Ba3AlHO4 in Pnma was studied in hybrid DFT (HSE06), where its calculated band gap E_g equals 5.30 eV. Within hybrid DFT (HSE06), Bi(IO3)3 in P2_1/c is found to have a calculated band gap E_g of 4.25 eV. NaLi3B4C4 in P-3m1 was studied in HSE06+D3, where its calculated band gap E_g equals 1.80 eV. Ti2IrO6 in P4_2/mnm was studied in DFT (PBEsol), where its calculated band gap E_g equals 0.00 eV. ZnSn5(PO4)6 in R3 was studied in hybrid DFT (HSE06), where its calculated band gap E_g equals 5.11 eV. Li2H3IO6 in P2_1/m was studied in hybrid DFT (HSE06), where its calculated band gap E_g equals 4.50 eV. Within GW (G0W0 from r²SCAN), Hf31RuO64 in P-42m (start: r²SCAN) is found to have a calculated band gap E_g of 3.47 eV. Within hybrid DFT (HSE06), hexagonal alpha-aluminium sulphide (no spin) is found to have a calculated band gap E_g of 3.99 eV. Measurements on Al2S3 (α, P61) find a band gap of 4.1 eV (300 K). Within HSE06+D3, K4ZnAs2 in R-3m is found to have a calculated band gap E_g of 1.52 eV. Within hybrid DFT (HSE06), CdZnSeS in Pmc21 is found to have a calculated band gap E_g of 2.26 eV. When Cd0.5Zn0.5S0.5Se0.5 (wurtzite, P63mc) is measured, the band gap is 2.45 eV (film, 300 K, optical transmission). Ca2ErTaO6 in R3 was studied in hybrid DFT (HSE06) (remark: 4f levels left out), where its calculated band gap E_g equals 6.08 eV. Within DD-RSH-CAM with spin-orbit coupling, IrSbS in Pmn21 is found to have a calculated band gap E_g of 1.03 eV. Li3In3SiTe4Se4 in P2 was studied in an optimally tuned hybrid with spin-orbit coupling, where its calculated band gap E_g equals 2.97 eV. Ag7MgBeAl7Te16 in P2 was studied in HSEsol, where its calculated band gap E_g equals 1.83 eV. Ba4Sr2C9 in C2/m was studied in hybrid DFT (HSE06), where its calculated band gap E_g equals 0.85 eV. Within hybrid DFT (HSE06), Al2TeO6 in P42/mnm is found to have a calculated band gap E_g of 4.23 eV. AgPb3BiTe5 in Cm was studied in r²SCAN+rVV10 (remark: without spin-orbit coupling), where its calculated band gap E_g equals 0.24 eV. LuBiAsCl3 in P-3 was studied in r²SCAN+rVV10, where its calculated band gap E_g equals 1.26 eV. 2H-WS2 in P63/mmc was studied in hybrid DFT (HSE06), where its calculated band gap E_g equals 1.50 eV. In the lab, it shows a band gap of 1.4 eV (2H, bulk, indirect). Within DFT (r2SCAN), MgSi5P2 in P-4m2 is found to have a calculated band gap E_g of 0.48 eV. Within DD-RSH-CAM with spin-orbit coupling, NaNbO3 in P212121 is found to have a calculated band gap E_g of 4.74 eV. In the lab, NaNbO3 (Pbcm) shows a band gap of 3.4 eV (photoconductivity). Within hybrid DFT (HSE06), GeSb2Se4 in R3m is found to have a calculated band gap E_g of 0.32 eV. Within hybrid DFT (HSE06), Ba3Sc2O5F2 in I4mm is found to have a calculated band gap E_g of 5.16 eV. Within r²SCAN+rVV10, Sn8Ge23TcTe32 in Cm is found to have a calculated band gap E_g of 0.15 eV.